When As replacing Te (AsTe) (site 1 of 7) in ordered WS0.25Te1.75 (No. 156) (1 in every 28 substituted) is calculated with PBEsol (remark: doubtful: it includes the strain energy of another functional's geometry), the substitution energy is 0.54 eV. We ran r2SCAN on Te substituting for S in CdHg2S2Se (Cmc21) (1 in 12) and found that its lattice constant a is 12.79 Å, its lattice constant b is 7.383 Å, its lattice constant c is 6.973 Å, its mean distance from the doped site to its 4 nearest neighbours is 2.784 Å and its change in volume per atom is 1.809 %. When the (100) surface of SnS (I4/m) (11.1 Å film) is calculated with HSE06, the calculated band gap is 1.92 eV. Experimentally, bulk SnS (orthorhombic, Pnma) has a band gap of 1.08 eV (single crystal, 300 K, indirect, optical absorption). We ran AM05 on Cd replacing Au (CdAu) in intermetallic AuCu (No. 51) (1 in every 16 substituted) and found that its density of states within about 0.4 eV of the Fermi level is 0.288 states/eV per atom. When a neutral O vacancy defect (VO) in strontium iron nickel oxide (Sr2FeNiO6) (No. 225) (calculated in a cell of 40 atoms) is calculated with r2SCAN, the mean outward shift of the defect site's first shell of neighbours is 0.113 Å and the largest shift of a host atom is 0.150 Å. When Si replacing Se (SiSe) in 2H-Se2W (1 in every 16 substituted) is calculated with CAM-B3LYP (remark: doubtful), the calculated widest gap near the Fermi level is 3.081 eV and the calculated gap between filled and empty levels is 3.081 eV. Measurements on Se2W (P63/mmc) find a band gap of 1.2 eV (n-type). When Hf replacing Zr (HfZr) in Br2Cl4Rb2Zr (No. 87) (1 in every 4 substituted) is calculated with GW (G0W0 from r2SCAN), the calculated widest gap near the Fermi level is 5.878 eV and the calculated gap between filled and empty levels is 5.878 eV. Experimentally, undoped Br2Cl4Rb2Zr (alloy, Fm-3m) has an optical gap of 3.78 eV (optical band gap). When an intermetallic MoPt3Pd3(0001) slab (No. 176) (slab thickness = 11.2 Å) is calculated with r2SCAN, the mean distance to the nearest neighbour is 2.701 Å, the distance between the film's outermost nuclei is 9.155 Å and the shortest distance between two atoms is 2.592 Å. We ran r2SCAN+rVV10 on a neutral Ca vacancy defect (VCa) in ordered CaMg0.5Zn0.5Bi2 (No. 119) (pure-element reservoirs, 32-atom supercell) and found that its defect formation energy is 2.80 eV. When rubidium sodium bismuth arsenide (Rb8Na4Bi3As) (No. 44) is calculated with r2SCAN, the volume is 41.7 Å³/atom. When the (110) surface of Ti5Mo (P-1) (5.3 Å film) is calculated with HSEsol, the calculated band gap is 0.00 eV. When ordered Pd3Al0.5In0.5 (No. 225) is calculated with PBEsol, the density of states within about 0.4 eV of the Fermi level is 0.758 states/eV per atom, the shear modulus (Hill average) is 53.57 GPa, the Young's modulus (Hill average) is 146.3 GPa, the elastic constant C11 is 217.6 GPa, the elastic constant C12 is 163.8 GPa and the elastic constant C44 is 84.68 GPa. We ran HSE06 on Cd2S3Se3Zn4 (No. 156) and found that its calculated widest gap near the Fermi level is 1.725 eV and its calculated gap between filled and empty levels is 1.725 eV. We ran HSE03 on a neutral Sc vacancy defect (VSc) (site 2 of 3) in scandium titanium arsenide (Sc5TiAs6) (No. 12) (calculated in a cell of 36 atoms) and found that its density of states within about 0.4 eV of the Fermi level is 0.163 states/eV per atom. We ran r2SCAN+rVV10+SOC on Mg replacing Cu (MgCu) in intermetallic Pt7Cu (No. 225) (1 in every 4 substituted) (remark: doubtful: it includes the strain energy of another functional's geometry) and found that its substitution energy is -2.06 eV. When Sn replacing Ti (SnTi) (next to 3 C and 3 N) in CMo2N3Ti2 (No. 156) (1 in every 8 substituted) is calculated with PBEsol, the substitution energy is 5.39 eV. We ran r2SCAN on palladium silicide (Pd8Si) (No. 139) and found that its calculated band gap is 0.00 eV. When a neutral P interstitial in Ca2GeP2 (Cmc21) (30-atom cell, from the pure elements) is calculated with PBEsol+D3 (remark: doubtful: it includes the strain energy of another functional's geometry), the defect formation energy is 0.85 eV. When an intermetallic Sc3Ru2Al(101) slab (No. 123) (slab thickness = 6.1 Å) is calculated with r2SCAN+SOC, the surface energy is 2.01 J/m2. When the (110) face of lithium thallium selenide (LiTlSe2) (No. 122) (slab thickness = 4.2 Å) is calculated with sX-LDA, the calculated band gap is 2.06 eV. When an intermetallic MnFe3Co(100) slab (No. 44) (slab thickness = 4.8 Å) is calculated with HISS (remark: doubtful: the cells may differ in a second way, such as a distortion that only some of them made, so their differences needn't come from the stated change), the density of states within about 0.2 eV of the Fermi level is 0.181 states/eV per atom, the spin polarisation near the Fermi level is 57.78 % and the largest spin moment on one atom is 4.192 μB. We ran HSEsol on Mg5ZrTa3 (Imm2) and found that its calculated band gap is 0.00 eV. We ran r2SCAN+D3(BJ) on a neutral N interstitial in Ta3MoS7Se (R3m) (36-atom cell) and found that its largest shift of a host atom is 0.692 Å. We ran HSE06 on a neutral Pd vacancy defect (VPd) in cobalt palladium germanide (CoPdGe4) (No. 166) (pure-element reservoirs, 24-atom supercell) (remark: doubtful: it includes the strain energy of another functional's geometry) and found that its defect formation energy is 2.20 eV. When a neutral In antisite on the Ti site (InTi) in copper titanium indium selenide (CuTi4InSe8) (No. 119) (pure-element reservoirs, 28-atom supercell) is calculated with r2SCAN, the defect formation energy is 1.64 eV. When Ag2GeHgO2Te2 (No. 5) is calculated with MACE-MPA-0 (machine-learned potential), the energy of formation is -0.49 eV/atom. We ran LC-ωPBE on Lu replacing Ca (LuCa) in powellite (CaMoO4) (12.5% Lu doping) and found that its net spin moment of the cell is 1 μB. We ran rVV10 on a 2D sheet of ordered Sn0.5Ge0.5Se (No. 11) (layer count 1) and found that its electron affinity is 3.56 eV. When a neutral Ga-on-As antisite (site 2 of 8) in In3GaAl4As8 (Cm) (32-atom cell) is calculated with r2SCAN, the calculated gap between filled and empty levels is 0.000 eV. When GaAlB2P4 (Cm) is calculated with PET-OMat-S (machine-learned potential), the bulk modulus is 109 GPa. When an ordered Cd0.4Zn0.6S0.4Se0.6(11-20) slab (No. 160) (slab thickness = 6.0 Å) is calculated with PBEsol, the ionization energy is 5.75 eV. We ran rev-vdW-DF2 on the (11-20) surface of Mg2RhSi (P63/mmc) (10.4 Å film) (remark: doubtful: it includes the strain energy of another functional's geometry) and found that its surface energy is 1.40 J/m2.